Computed values

| compound | space group | system | theory | remark | result | experiment |
|---|---|---|---|---|---|---|
| ordered PdIn0.5Ga0.5 | P4/mmm, tetragonal | - | DFT (PBEsol) | - | Hill-averaged shear modulus GH 36.89 GPa; E_Hill 101.9 GPa; elastic constant C11 176.9 GPa; elastic constant C12 130.8 GPa; elastic constant C13 124.0 GPa; elastic constant C33 180.0 GPa | - |
| Ta2FeCoCu4 | Cmmm, orthorhombic | - | r2SCAN meta-GGA | without LO-TO splitting | highest Γ-point phonon frequency 256 cm-1 | - |
| PbZnTe2 | P3m1, trigonal | - | r2SCAN+rVV10 | without LO-TO splitting | highest Γ-point phonon frequency 214 cm-1 | - |
| ordered GaP0.8As0.2 | R3m, rhombohedral | - | DFT (PBEsol) | - | formation energy -0.39 eV atom⁻¹ | - |
| Ag3Sc2InSe6 | C2/m | - | PET-OMat-S (machine-learned potential) | - | mean atomic volume 27.7 Å^3/atom | - |
| TaFeNiAl | I-4m2, tetragonal | - | DFT (PBEsol) | - | density of states within about 0.4 eV of the Fermi energy 0.822 states/eV per atom; spin polarization near EF -0.33 %; largest local magnetic moment (spin contribution) 0.689 μB | - |
| Ni2GaGe | P63/mmc, hexagonal | - | r2SCAN meta-GGA | - | room-temperature resistivity 14.3 uOhm cm | - |
| Li2LaBiS4 | P2/m, monoclinic | - | SOGGA | doubtful: it includes the strain energy of another functional's geometry | formation energy -1.28 eV atom⁻¹ | - |
| AgBiOTe | P4/nmm, tetragonal | - | MACE-MPA-0 (machine-learned potential) | - | minimum optical phonon frequency ω_min at the Γ point (imaginary modes negative) 18.03 cm-1 | - |
| CdS | R3m, rhombohedral | under biaxial strain of +0.75% in the (0001) plane | MACE-MPA-0 (machine-learned potential) | - | minimum optical phonon frequency ω_min at the Γ point (imaginary modes negative) 27.82 cm-1 | - |
| GaAl3N4 | P-4m2 | -2.4% biaxial strain in the (001) plane | OFR2 | - | mean atomic volume 10.5 Å^3/atom | - |
| LaAgZnGa2 | I-4m2 | - | r2SCAN meta-GGA | - | mean atomic volume 20.3 Å^3/atom | - |
| rhombohedral BaBiO3 | R-3 | +3.38% shear strain between [1-100] and [0001] | r2SCAN meta-GGA | doubtful: the cells may differ in a second way, such as a distortion that only some of them made, so their differences needn't come from the stated change; without LO-TO splitting | highest Γ-point phonon frequency 515 cm-1 | unstrained BaBiO3 (monoclinic distorted perovskite, C2/m): highest zone-centre phonon 570 cm⁻¹ (Raman scattering) |
| Mg3HgTe4 | Pm | on the lattice of Cd3HgTe4 | evGW0@r2SCAN | - | calculated Eg 2.12 eV | - |
| LaLuO3 | Pmn21, orthorhombic | - | DFT (PBEsol) | - | hole effective mass (harmonic mean over directions) 3.260 m0; Hill-averaged shear modulus GH 46.14 GPa; E_Hill 124.3 GPa; frequency of the highest optical mode at Γ in the computed cell 586.4 cm-1; ΔE_mix vs. Pnma La2O3 and Pnma Lu2O3 56.22 meV per atom; Poisson's ratio (Hill) 0.347 | - |
| InAl2P2Sb | I-4m2, tetragonal | - | DFT-LDA | - | compression modulus 70 GPa | - |
| NbNi2Si2 | P4/mbm, tetragonal | - | SOGGA11 | - | density of states within about 0.2 eV of the Fermi energy 0.763 states/eV per atom | - |
| CsRbHfCl2I4 | Cm, monoclinic | - | r2SCAN+D3(BJ) | - | formation energy -1.89 eV atom⁻¹ | - |
| SrPtWO6 | P312, trigonal | - | PET-OMAD-S (machine-learned potential) | - | Hill-averaged shear modulus GH 37.33 GPa; E_Hill 99.87 GPa; elastic constant C11 181.0 GPa; elastic constant C12 98.24 GPa; elastic constant C13 75.21 GPa; elastic constant C33 109.5 GPa | - |
| RbZnSb | P-6m2, hexagonal | - | TASK | - | hole effective mass (harmonic mean over directions) 0.153 m0 | - |
| Ba3MoO6 | R-3, rhombohedral | - | DFT (PBEsol) | - | minimum optical phonon frequency ω_min at the Γ point (imaginary modes negative) 60.96 cm-1 | - |
| Pd2Ga3 | P-3m1, trigonal | - | MACE-MPA-0 (machine-learned potential) | - | compression modulus 102 GPa | - |
| K6OSI2 | Fm-3m, cubic | - | DFT (PBEsol) | - | formation energy -1.28 eV atom⁻¹ | - |
| Ba2Ta2O7 | C2/m, monoclinic | - | HSE06 hybrid DFT | - | calculated smallest valence-to-conduction band gap at the same k-point 6.057 eV | - |
| Sr2InNbO6 | Fm-3m | - | DFT (PBEsol) | - | calculated smallest valence-to-conduction band gap at the same k-point 3.756 eV | - |
| MgAlAsO | Pca21, orthorhombic | - | HSE06 hybrid DFT | - | mean atomic volume 16.6 Å^3/atom | - |
| MgNi3S4 | P-43m, cubic | - | BEEF-vdW | - | formation energy -0.36 eV atom⁻¹ | - |
| MgAl2O4 spinel | Fd-3m, cubic | under biaxial strain of -2.4% in the (111) plane | PET-MAD-S 1.6+D3(BJ) (machine-learned potential) | - | mean atomic volume 9.0 Å^3/atom | unstrained MgAl2O4 (Fd-3m): volume 9.42 Å³/atom (diffraction) |
| WAu5 | P2/m, monoclinic | - | AM05 | - | calculated Eg 0.00 eV | - |
| Sc3RuAg2 | P4/mmm, tetragonal | - | r2SCAN meta-GGA | - | lattice parameter along the a axis 3.271 Å; unit cell dimension c 10.47 Å; density 6.694 g/cm3; mean nearest-neighbour distance 2.862 Å; average distance from Ag to its 14 nearest neighbors 3.135 Å | - |
| Y2PdGe | Amm2, orthorhombic | - | r2SCAN-L | - | mean atomic volume 22.8 Å^3/atom | - |
| BaCuSi2 | R-3m | - | DFT-LDA | - | mean atomic volume 20.4 Å^3/atom | - |